Simulation summary

compound; symmetry; case; method; remark; result; experiment
AsGa₄P₂Sb; I-4; fixed Al₄P₂AsSb cell; PBEsol; -; computed band-gap energy 0.60 eV; -
Al4NAs2P; R3m; -; GFN1-xTB (tight binding); without LO-TO splitting; highest-frequency Γ mode without LO–TO splitting 545 cm⁻¹; -
8H-silicon carbide; -; -; PBEsol; without LO-TO splitting; highest-frequency Γ mode without LO–TO splitting 941 cm⁻¹; SiC (3C (zinc blende), F-43m): highest zone-centre phonon = 797.5 cm⁻¹ (292 K, FTIR reflectance)
F₆PtZn; R-3; fixed PtHgF₆ cell; PBEsol; -; "minimum optical phonon frequency ω_min at the Γ point (imaginary modes negative) 85.55 cm⁻¹; average electronic part of the relative permittivity 3.229; long-wavelength index of refraction (isotropic average) 1.797"; -